Simulation summary

## rock-salt TiN (Fm-3m), -0.75% biaxial strain in the (110) plane
PET-OMat-S (machine-learned potential) results
lowest optical phonon at the zone centre (negative if imaginary): 488.2 cm⁻¹

## PbSi2N4 (Imma)
DFT-PBEsol results
shear modulus (Hill average): 144.2 GPa
Young's modulus (Hill average): 355.3 GPa
Poisson's ratio (Hill average): 0.232
longitudinal speed of sound in a polycrystal: 7.570 km/s
transverse speed of sound in a polycrystal: 4.474 km/s
elastic Debye temperature: 673.6 K

## NbS₂Se₂Ta (P3m1, no. 156)
r2SCAN+D3(BJ) results
remark: doubtful
density of states within about 0.4 eV of the Fermi level: 0.644 states/eV per atom

## Cd₄HgTe₅ (Cm, no. 8)
MACE-MPA-0+D3(BJ) (machine-learned potential) results
bulk modulus: 39 GPa

## TaW₇ (C2/m, no. 12)
DFT-PBEsol results
lattice constant a: 10.51 Å
lattice constant b: 8.956 Å
lattice constant c: 2.745 Å
density: 19.17 g/cm³
mean distance to the nearest neighbour: 2.722 Å
β of the conventional cell: 100.1 °

## S₅TaV (I4mm, no. 107), under 3 GPa
PET-OMat-S (machine-learned potential) results
volume: 30.1 Å³ per atom

## Al₂LaO₆Y (R32, no. 155), biaxially strained by +2% in the (0001) plane
DFT-PBEsol results
computed smallest direct gap: 4.507 eV

## NaAsF₆ (sodium hexafluoroarsenate(V)) (Fm-3m, no. 225), with the lattice vectors of NaSbF₆
r2SCANh results
computed band gap: 6.88 eV

## CdIn₂S₄ (cadmium thioindate) (Fd-3m, no. 227)
DFT-PBEsol results
volume: 22.8 Å³ per atom
lab value: volume = 22.48 Å³/atom (diffraction)

## AsGaLa (I-4m2, no. 119), biaxially strained by -3% in the (100) plane
PET-OMat-S (machine-learned potential) results
energy relative to the unstrained cell: 12.50 meV/atom
mean in-plane stress, positive in tension: -2.542 GPa

## CdSSeZn (Pmm2, no. 25), biaxially strained by +1.6% in the (001) plane
Stillinger-Weber (force field) results
energy relative to the unstrained cell: 4.079 meV/atom
mean in-plane stress, positive in tension: 1.702 GPa

## BiMn₂O₆Sb (R3, no. 146), (0001)-layered antiferromagnetic order
DFT-PBEsol results
volume: 11.9 Å³ per atom

## MoS₆W (P2₁, no. 4)
DFT (LDA) results
hole mass (harmonic mean over directions): 0.969 m_e

## C₂GeRe₄SiY₂ (Amm2, no. 38), (001) plane strained biaxially by -3.6%, remaining dimensions unchanged
DFT-r2SCAN results
computed band gap: 0.00 eV

## HfZr3O8 (I-42m)
DFT-PBEsol results
remark: doubtful
hole mass (harmonic mean over directions): 1.678 m_e

## CuPt-ordered AlAs₂Ga
LDA (VWN) results
computed band gap: 0.68 eV

## Si₂TiZr (Pmmm, no. 47)
DFT-PBEsol results
transverse speed of sound in a polycrystal: 3.164 km/s
elastic Debye temperature: 420.7 K

## Sn2S3Se (Cm), -0.75% biaxial strain in the (100) plane
PBE+D3 results
energy relative to the unstrained cell: 1.206 meV/atom
mean in-plane stress, positive in tension: -1.038 GPa

## Mn₃NiN (manganese nickel nitride) (P4/mmm, no. 123), [110] axis strained uniaxially by +0.5%
DFT-PBEsol results
computed band gap: 0.00 eV

## S₅SeSn₃ (P3m1, no. 156)
PET-OMat-S+D3(BJ) (machine-learned potential) results
bulk modulus: 37 GPa

## HfO₄V (P-4m2, no. 115)
LDA+U results
remark: doubtful: the gap is so narrow that the bands may be inverted
hole mass (harmonic mean over directions): 1.983 m_e

## GaAs (gallium monoarsenide)
PET-OMat-S (machine-learned potential) results
volume: 23.8 Å³ per atom
lab value: volume = 22.59 Å³/atom (diffraction)

## CGeSn₄ (Imm2, no. 44)
DFT-PBEsol results
formation energy: 0.51 eV per atom

## Hf2IrAgSn2 (R3m)
DFT (LDA) results
lattice constant a: 4.454 Å
lattice constant c: 21.74 Å
density: 11.93 g/cm³
mean distance to the nearest neighbour: 2.675 Å
shortest distance from Sn to its first shell of neighbours: 2.693 Å
longest distance from Sn to its first shell of neighbours: 3.132 Å

## YAlN2 (P4/mmm)
DFT-PBE results
lowest optical phonon at the zone centre (negative if imaginary): -303.8 cm⁻¹

## Ge₃Si (R3m, no. 160), biaxially strained by +1.2% in the (11-20) plane
HSEsol results
remark: doubtful: the step to a band edge, which was taken from another method's bands, may not hold here
computed smallest direct gap: 0.855 eV

## SnHfO3 (R-3)
optB88-vdW results
electron effective mass: 0.95 electron masses

## Al₄As₂PSb (Pm, no. 6), [001] axis strained uniaxially by +0.8%
DFT-PBEsol results
volume: 23.8 Å³ per atom

## Co₁₀CrCu₄Sn₅ (R-3m, no. 166)
DFT-PBE results
magnetic moment: 0.23 μB per atom

## Co₄Mn₃NaO₁₂ (Im-3, no. 204)
DFT-r2SCAN results
magnetic moment: 0.90 μB per atom

## Hg₅S₃Se₂ (R-3m, no. 166)
DFT-PBEsol results
remark: doubtful
density of states within about 0.2 eV of the Fermi level: 0.352 states/eV per atom

## YbMg2SbBi (P3m1), -0.75% uniaxial strain along [0001]
DFT-PBE results
lowest optical phonon at the zone centre (negative if imaginary): 64.84 cm⁻¹